When orthorhombic Sr2Si (Pnma) is calculated with HSEsol, of the electrons alone, at long wavelengths, the birefringence Δn is 0.113 and the optical refractive index is 3.507.

When Cs2SnAs2 (Ibam) is calculated with r2SCANh, of the electrons alone, at long wavelengths, the birefringence Δn is 0.537 and the optical refractive index is 2.344.

We ran r2SCAN, of the electrons alone, at long wavelengths on BiSbTeSe2 (R3m) and found that its birefringence Δn is 1.129 and its optical refractive index is 4.581.

We ran r2SCANh, of the electrons alone, at long wavelengths on Mg3ZnSe4 (P-43m) and found that its birefringence Δn is 0.000 and its optical refractive index is 2.137.

We ran HSE06+D3, of the electrons alone, at long wavelengths on Sc3Al5O12 (Ia-3d) and found that its birefringence Δn is 0.000 and its optical refractive index is 1.873.

When Zn3Ta2O8 (C2/c) is calculated with r2SCAN0, of the electrons alone, at long wavelengths, the birefringence Δn is 0.059 and the optical refractive index is 1.916.

When Sr4Ta2O9 (P-3c1) is calculated with r2SCANh, of the electrons alone, at long wavelengths, the birefringence Δn is 0.038 and the optical refractive index is 1.854.

We ran HSEsol, of the electrons alone, at long wavelengths on Ga4SnS8 (R3m) and found that its birefringence Δn is 0.039 and its optical refractive index is 2.619.

When Nb2MoO8 (P1) is calculated with r2SCANh, of the electrons alone, at long wavelengths, the birefringence Δn is 0.172 and the optical refractive index is 2.137.

We ran r2SCAN, of the electrons alone, at long wavelengths on double perovskite Ca2InTaO6 and found that its birefringence Δn is 0.023 and its optical refractive index is 2.039.

When hexagonal YGaO3 (P63cm) is calculated with r2SCANh, of the electrons alone, at long wavelengths, the birefringence Δn is 0.001 and the optical refractive index is 1.934.

When Ti2SnO6 (P42/mnm) is calculated with r2SCAN, of the electrons alone, at long wavelengths, the birefringence Δn is 0.144 and the optical refractive index is 2.414.

We ran r2SCANh, of the electrons alone, at long wavelengths on MgHgSi2P4 (I-4) and found that its birefringence Δn is 0.070 and its optical refractive index is 3.024.

We ran r2SCANh, of the electrons alone, at long wavelengths on lithium hexatitanate (Li2Ti6O13) (C2/m) and found that its birefringence Δn is 0.238 and its optical refractive index is 2.090.

When Mg3CdTe4 (P-43m) is calculated with HSEsol, of the electrons alone, at long wavelengths, the birefringence Δn is 0.000 and the optical refractive index is 2.347.

We ran r2SCAN, of the electrons alone, at long wavelengths on ZrGeO4 (I41/a) and found that its birefringence Δn is 0.058 and its optical refractive index is 2.128.

When chalcopyrite InGaP2 is calculated with HSE06+D3, of the electrons alone, at long wavelengths, the birefringence Δn is 0.021 and the optical refractive index is 2.982.

When bixbyite In2O3 (Ia-3) is calculated with r2SCAN, of the electrons alone, at long wavelengths, the birefringence Δn is 0.000 and the optical refractive index is 2.079. In experiments on it, the refractive index is 2.0778 (at 643.8 nm, minimum-deviation prism).

We ran HSE06, on the structure from r2SCAN+U, of the electrons alone, at long wavelengths on manganese orthotitanate (Mn2TiO4) (Imma) and found that its birefringence Δn is 0.187 and its optical refractive index is 2.175.

We ran r2SCANh, of the electrons alone, at long wavelengths on BaW2O6 (C2/m) and found that its birefringence Δn is 0.576 and its optical refractive index is 2.097.

We ran PBE0, of the electrons alone, at long wavelengths on X2-Sc2SiO5 (C2/c) and found that its birefringence Δn is 0.023 and its optical refractive index is 1.837. In experiments on it, the refractive index is 1.86 (monoclinic C2/c, single crystal, greatest principal value).

When La2ZnO4 (Pnma) is calculated with r2SCANh, of the electrons alone, at long wavelengths, the birefringence Δn is 0.028 and the optical refractive index is 1.911.

When Ba2WO5 (Pnma) is calculated with HSE06, of the electrons alone, at long wavelengths, the birefringence Δn is 0.078 and the optical refractive index is 1.985.

When monoclinic lithium zirconate is calculated with PBE0, of the electrons alone, at long wavelengths, the birefringence Δn is 0.125 and the optical refractive index is 1.915.

We ran HSE06, on the structure from r2SCAN+rVV10, of the electrons alone, at long wavelengths on Ca4MnS5 (I-4) and found that its birefringence Δn is 0.001 and its optical refractive index is 1.893.

We ran r2SCAN, of the electrons alone, at long wavelengths on aluminum iodate (Al(IO3)3) (P63) and found that its birefringence Δn is 0.089 and its optical refractive index is 1.941.

When lanthanum diarsenide (LaAs2) (P21/c) is calculated with HSE06, of the electrons alone, at long wavelengths, the birefringence Δn is 0.305 and the optical refractive index is 3.890.

We ran r2SCANh, of the electrons alone, at long wavelengths on BaSr2O3 (P-3m1) and found that its birefringence Δn is 0.002 and its optical refractive index is 1.879.

When Bi3AsTe6 (R3m) is calculated with r2SCAN, of the electrons alone, at long wavelengths, the birefringence Δn is 1.197 and the optical refractive index is 5.411.

When barium tritelluride (BaTe3) (P-421m) is calculated with r2SCANh, of the electrons alone, at long wavelengths, the birefringence Δn is 0.072 and the optical refractive index is 3.040.

We ran PBE0, of the electrons alone, at long wavelengths on orthorhombic bismuth metasilicate (Cmc21) and found that its birefringence Δn is 0.124 and its optical refractive index is 2.068.

We ran r2SCANh, of the electrons alone, at long wavelengths on BaBi2O6 (P-31m) and found that its birefringence Δn is 0.265 and its optical refractive index is 1.937.